First-principles data

PBEsol predicts that hexagonal Ga4AlSr [#191] has a phonon-limited resistivity at 300 K of 17.8 μΩ cm.
PBEsol gives Ti2SiSn [I-4m2] a phonon-limited resistivity at 300 K of 36.6 μΩ cm.
r2SCAN predicts that TaNb2Ru [F-43m] (on the lattice of TaV2Ru) has a phonon-limited resistivity at 300 K of 6.7 μΩ cm.
PBEsol predicts that Ba2ZnSi [Amm2] (remark: doubtful) has a phonon-limited resistivity at 300 K of 238.7 μΩ cm.
PBEsol predicts that tetragonal GaPd6Nb [#123] (at the lattice parameters of NbNi6Ga) has a phonon-limited resistivity at 300 K of 11.6 μΩ cm.
r2SCAN gives rhombohedral ZnPdSrBa [#160] (at the lattice parameters of BaSrPdAl) a phonon-limited resistivity at 300 K of 36.4 μΩ cm.
PBEsol gives tetragonal Al3BaSi [#107] (at the lattice parameters of BaGa3Si) a phonon-limited resistivity at 300 K of 17.7 μΩ cm.
r2SCAN gives MgRhSi [P-62m] (on the lattice of MgRhGa) a phonon-limited resistivity at 300 K of 75.3 μΩ cm.
PBEsol predicts that cubic ordered Hf0.5Zr0.5Zn [#225] (remark: doubtful) has a phonon-limited resistivity at 300 K of 27.0 μΩ cm.
r2SCAN predicts that hexagonal AlHf4C2Te [#187] has a phonon-limited resistivity at 300 K of 21.3 μΩ cm.
PBEsol predicts that tetragonal Hf2Ge [#140] has a phonon-limited resistivity at 300 K of 21.9 μΩ cm. Experiment gives it a resistivity of 40 μΩ cm (polycrystal, 293 K, four-probe).
PBEsol predicts that tetragonal Rh2BaGeP [#107] has a phonon-limited resistivity at 300 K of 34.3 μΩ cm.